First-principles data

triclinic CaGe2O5 | DFT-r2SCAN | cell parameter a: 5.421 Å | b: 5.537 Å | lattice parameter c: 6.881 Å | mass density: 4.848 g/cc | mean nearest-neighbour (NN) spacing: 1.837 Å | mean nearest-neighbour (NN) distance of calcium for a coordination number of 8: 2.482 Å [expt.: c = 6.862 Å (powder X-ray diffraction, on the paper's own axes); CaGe2O5 (phase not stated): density 4.86 g/cm³]
CoLa2NiO6 (R-3) | DFT-r2SCAN | cell parameter a: 5.477 Å | lattice parameter c: 13.10 Å | mass density: 7.194 g/cc | mean nearest-neighbour (NN) spacing: 2.013 Å
ZnGa4P4S (R3m), +1% biaxial strain in the (11-20) plane | DFT-r2SCAN | cell parameter a: 3.872 Å | lattice parameter c: 47.66 Å | mass density: 4.059 g/cc | mean nearest-neighbour (NN) spacing: 2.347 Å | shortest S–X distance (X in the first shell): 2.330 Å | distance from S to its farthest first-shell neighbor: 2.409 Å
C4N4PtZn (P42/mcm) | DFT-HSE06 | cell parameter a: 5.444 Å | lattice parameter c: 13.28 Å | mass density: 3.077 g/cc | mean nearest-neighbour (NN) spacing: 1.315 Å [expt.: a = 5.359, c = 13.455 Å (single crystal, 291 K, single-crystal X-ray diffraction)]
Cu2InRh (Cmmm) | DFT-r2SCAN | cell parameter a: 5.365 Å | b: 5.367 Å | lattice parameter c: 3.940 Å | mass density: 10.10 g/cc | mean nearest-neighbour (NN) spacing: 2.683 Å | mean nearest-neighbour (NN) distance of indium for a coordination number of 12: 2.718 Å
CsF4O2OsRb (Cm), +3% (001) biaxial strain | DFT-r2SCAN | cell parameter a: 10.74 Å | b: 6.443 Å | mass density: 5.203 g/cc | mean nearest-neighbour (NN) spacing: 2.146 Å | perpendicular strain ε⊥ along the (001) normal: -2.623 %
CuHfPdSi2 (I-4m2) | DFT-r2SCAN | cell parameter a: 3.778 Å | lattice parameter c: 10.36 Å | mass density: 9.086 g/cc | mean nearest-neighbour (NN) spacing: 2.442 Å
NiAs-type BaO (P63/mmc) | DFT-r2SCAN | cell parameter a: 3.787 Å | lattice parameter c: 6.617 Å | mass density: 6.197 g/cc | mean nearest-neighbour (NN) spacing: 2.742 Å | shortest Ba–X distance (X in the first shell): 2.742 Å | distance from Ba to its farthest first-shell neighbor: 2.742 Å [expt.: BaO (rock salt, Fm-3m): density 5.992 g/cm³ (298 K, X-ray density)]
rock-salt CaO | DFT-r2SCAN | cell parameter a: 4.795 Å | mass density: 3.379 g/cc | mean nearest-neighbour (NN) spacing: 2.397 Å | closest interatomic contact involving calcium: 2.397 Å [expt.: a = 4.811 Å (cubic), density 3.35 g/cm³ (halite, calculated from molar volume)]
AgScSe3Sr (Cmcm) | DFT-r2SCAN | cell parameter a: 4.082 Å | b: 13.64 Å | lattice parameter c: 10.41 Å | mass density: 5.472 g/cc | mean nearest-neighbour (NN) spacing: 2.694 Å
Pt2Mo-type MoNi2 (Immm) | DFT-r2SCAN | cell parameter a: 2.596 Å | b: 3.635 Å | lattice parameter c: 7.638 Å | mass density: 9.829 g/cc | mean nearest-neighbour (NN) spacing: 2.524 Å
Cl3HRb4 (Cmmm) | DFT-r2SCAN | cell parameter a: 9.214 Å | b: 13.01 Å | lattice parameter c: 4.601 Å | mass density: 2.704 g/cc | mean nearest-neighbour (NN) spacing: 3.213 Å | shortest H–X distance (X in the first shell): 3.167 Å